V4AlC2P [P-6m2]
functional: optB88-vdW
average volume per atom: 12 Å³ per atom

HfPdNiGa [F-43m]
functional: HSE06
electronic DOS in a window of about ±0.2 eV centered on the Fermi energy: 0.476 states/eV per atom
mean Fermi velocity ⟨v_F⟩: 4.827 10⁵ m/s

L12 GeMn3
functional: AM05
net magnetic moment μ: 1.8 μB per atom
measured: GeMn3 (D0_22, I4/mmm): saturation moment per atom 0.23 μB (298 K, composition Mn3.4Ge)

rhombohedral Ti3WZr2 [R-3m]
functional: PBEsol
bulk modulus B: 128 GPa

tetragonal CaLuS2 [P4/mmm]
functional: r2SCAN
electron-phonon resistivity at 300 K: 20 micro-ohm cm

rhombohedral SbSc2Te [R3m]
functional: HSE06
remark: doubtful: it includes the strain energy of another functional's geometry
ΔH_f: -1.2 eV atom⁻¹

rhombohedral AsCdInS [R3m]
functional: PET-MAD-S 1.6 (machine-learned potential)
ΔH_f: -0.6 eV atom⁻¹

orthorhombic BiLa2Sb2 [Immm]
functional: MACE-MPA-0 (machine-learned potential)
remark: without LO-TO splitting
highest Γ-point phonon frequency: 118 cm^-1

dhcp palladium [P63/mmc], +1.6% uniaxial strain along [11-20]
functional: PBEsol
average volume per atom: 15 Å³ per atom
measured: unstrained Pd (Fm-3m): volume 14.75 Å³/atom (diffraction)

tetragonal Ca4ClSbTe2 [I4/mmm]
functional: r2SCAN
average volume per atom: 31 Å³ per atom

tetragonal AuTiZr2 [P42/mmc]
functional: EAM (force field)
remark: without LO-TO splitting
highest Γ-point phonon frequency: 322 cm^-1

tetragonal Al2GeTe [I-42d]
functional: PBEsol
average volume per atom: 27 Å³ per atom

tetragonal Sc2ZnZr3 [P4/mmm]
functional: LDA
ΔH_f: -0.1 eV atom⁻¹

chalcostibite copper antimony disulfide [Pnma], -0.5% uniaxial strain along [001]
functional: r2SCAN
strain energy E_s: 0.087 meV atom⁻¹
uniaxial normal stress (compression negative): -0.267 GPa

tetragonal C4MoV4 [I4/m]
functional: SCAN+rVV10
electronic DOS in a window of about ±0.2 eV centered on the Fermi energy: 0.450 states/eV per atom

tetragonal BeHg2Se5Zn2 [I-4m2], -1.2% uniaxial strain along [100]
functional: r2SCAN+rVV10
computed minimum vertical band gap: 0.765 eV

tetragonal Ga2MgNb [P4/mmm], on the lattice of MgZrGa2
functional: PBEsol
remark: without LO-TO splitting
highest Γ-point phonon frequency: 282 cm^-1

rhombohedral InGaZnO4 (IGZO) [R3m], -4.5% uniaxial strain along [11-20], other dimensions held
functional: optPBE-vdW
computed band gap: 1.2 eV
measured: unstrained InGaZnO4 (R-3m): band gap 3.5 eV (single crystal)

orthorhombic Ta2O5 (tantalum pentoxide) [Cmmm], +1.6% biaxial strain in the (010) plane
functional: DD-RSH-CAM
computed band gap: 4.4 eV
measured: unstrained Ta2O5 (phase not stated): band gap 4.2 eV (300 K)

trigonal PbSi7 [P3m1]
functional: PBEsol
remark: without LO-TO splitting
highest Γ-point phonon frequency: 473 cm^-1

monoclinic Cl4La4SSe3 [Pm]
functional: M08-HX
computed minimum vertical band gap: 4.388 eV

rhombohedral B2NbO6Rb [R-3]
functional: PBEsol
remark: doubtful
conduction-band effective mass: 1.01 m0

gamma-N3Nb4 [I4/mmm]
functional: PET-OMat-S (machine-learned potential)
ΔH_f: -0.9 eV atom⁻¹

tetragonal Pb3Si5 [I-42m], on the lattice of Sn3Si5
functional: GW (G₀W₀@r2SCAN)
computed minimum vertical band gap: 0.665 eV